First-principles data

GGA-PBE predicts that antiperovskite Fe3GaC (moments aligned ferromagnetically) (remark: doubtful) has a net magnetic moment μ of 0.74 μB per atom.

r²SCAN gives HfGe2SiO8 [Pmmm] (on the lattice of HfSn2SiO8) a mean nearest-neighbor separation of 1.962 Å and a mean distance d_avg of the 6 nearest atoms from the Ge site of 2.003 Å.

GGA-PBEsol gives a 2D slab of Ga1 I3 a lowest Γ-point phonon frequency excluding acoustic modes (imaginary reported as negative) of 45.47 1/cm.

r2SCAN+SOC gives Cd1 Pb2 Se1 Te2 [P-3m1, no. 164] (remark: doubtful: the gap is so narrow that the bands may be inverted) an electron effective mass of 0.20 m_0.

PBE+U gives Co1 Fe2 O10 Zn7 [P1, no. 1] a ΔH_f of -1.65 eV/atom.

r²SCAN predicts that Ga1 La2 O6 Ru1 [I4/m, no. 87] has a theoretical bandgap energy of 0.00 eV.

GGA-PBEsol gives Hf1 O8 Sn3 [Cmmm, no. 65] a theoretical bandgap energy of 1.85 eV.

r²SCAN gives TaTiRu2 [P4/mmm] an average volume per atom of 15.1 Å³/atom.

GGA-PBEsol gives Pt1 Si2 Zr1 [Pmn21, no. 31] ((001)-plane biaxial strain: +3%) a unit-cell edge length a of 4.186 Å, a b-axis length of 5.923 Å, a unit-cell parameter c of 5.165 Å, a calculated density of 8.881 g/cm³, a mean nearest-neighbor separation of 2.607 Å and a shortest Zr nearest-neighbour distance of 2.710 Å.

PBE+D3(BJ) gives Cl1 Hg1 I1 [P-4m2, no. 115] an average volume per atom of 34.0 Å³/atom.

GGA-PBEsol gives Co2 Si1 [P-62m, no. 189] (at the lattice parameters of Pt2Si) a near-Fermi-level density of states (DOS, window half-width ≈ 0.2 eV) of 1.324 states/eV per atom, a spin polarisation near the Fermi level of -79.48 % and a largest on-site spin moment of 1.397 Bohr magnetons.

r²SCAN predicts that a sheet of FeCoTe2 (remark: doubtful) has a work function φ of 4.07 eV.

GGA-PBEsol gives ordered AlAs0.5Sb0.5 [Pmn21, no. 31] (-1.5% strain applied along the [010] axis) an electron effective mass of 0.33 m_0.

In the lab, SiO2 (P3121) shows a volume of 12.57 Å³/atom (diffraction). r²SCAN predicts that α-quartz SiO2 [P3121, no. 152] has an average volume per atom of 12.6 Å³/atom.

r²SCAN predicts that N3 Nb1 Ta3 Zr2 [Cm, no. 8] ((001)-plane biaxial strain: +1%) has a distance from niobium to the furthest atom in its first coordination sphere of 2.219 Å and a (001) out-of-plane strain of -0.755 %.

When SnSe2 (P-3m1) is measured, the band gap is 1.05 eV (approximate value). HSE06@PBE gives 4H-SnSe2 a theoretical bandgap energy of 1.06 eV.

GGA-PBEsol gives MgZn4O5 [R3m] an average volume per atom of 11.8 Å³/atom.

GLLB-SC predicts that Cd1 Ga1 In1 Se4 [I-4, no. 82] ((110)-plane biaxial strain: -3%) has an electron effective mass of 0.15 m_0.

GGA-PBE gives LaYO3 [P-3m1] (+1.12% shear strain between [11-20] and [1-100]) an E_strained − E_unstrained of 0.215 meV per atom and a shear stress component of 0.400 GPa.

Measurements on unstrained CsO2 (I4/mmm) find a volume of 24.55 Å³/atom (diffraction). GGA-PBEsol gives tetragonal CsO2 [I4/mmm] (+2% biaxial strain in the (001) plane) an average volume per atom of 23.1 Å³/atom.

SevenNet-l3i5 (machine-learned potential) gives GaAl2F9 [P4/mmm] a K_0 of 120 GPa.

GW (G0W0 from PBE) gives ordered W0.25Mo0.75Te2 [Pmm2, no. 25] ((010)-plane biaxial strain: +1.6%) a theoretical smallest direct gap of 1.115 eV.

GGA-PBE gives Co1 Ru1 Ta1 Ti1 [P4mm, no. 99] a ΔH_f of -0.40 eV/atom.

LDA gives YCdInO4 [R3m] a ΔH_f of -2.30 eV/atom.

PBE+D3(BJ) gives Hf1 S1 Se1 [P3m1, no. 156] ((0001)-plane biaxial strain: +1%) a (0001) out-of-plane strain of -0.413 %.

GGA-PBEsol predicts that a 2D slab of ordered W0.5Mo0.5O3 (biaxially strained in plane by +0.8%) (remark: doubtful) has a conduction band minimum below the vacuum level of 6.75 eV.

GGA-PBE gives orthorhombic ZnSiN2 (uniaxial strain ∥ [010]: +3%, transverse dimensions constant) a mean nearest-neighbor separation of 1.846 Å, a shortest Si nearest-neighbour distance of 1.763 Å and a distance from silicon to the furthest atom in its first coordination sphere of 1.780 Å.

GGA-PBEsol predicts that MgGeN2 [R3m] (+0.8% biaxial strain in the (0001) plane) has a lowest Γ-point phonon frequency excluding acoustic modes (imaginary reported as negative) of 153.8 1/cm.

PET-OMat-S (machine-learned potential) predicts that Co6 Ti1 W1 [P4/mmm, no. 123] has a lowest Γ-point phonon frequency excluding acoustic modes (imaginary reported as negative) of 134.9 1/cm.

Experimentally, BiFeO3 (perovskite) has a saturation moment per atom of 0.01 μB (in a saturating field, 5 K, weak ferromagnetism of canted antiferromagnet, epitaxial film, SQUID magnetometry). TPSS predicts that R-phase BiFeO3 ((0001)-plane biaxial strain: +1.5%) has a net magnetic moment μ of 0.00 μB per atom.

MACE-MPA-0 (machine-learned potential) predicts that Mg3 P4 Y2 [P-43m, no. 215] (remark: without LO-TO splitting) has a highest-frequency Γ mode without LO–TO splitting of 342 1/cm.

PET-MAD-S 1.6+D3(BJ) (machine-learned potential) predicts that W3MoSe4Te4 [Pmm2] (-1% uniaxial strain along [001]) has an average volume per atom of 23.2 Å³/atom.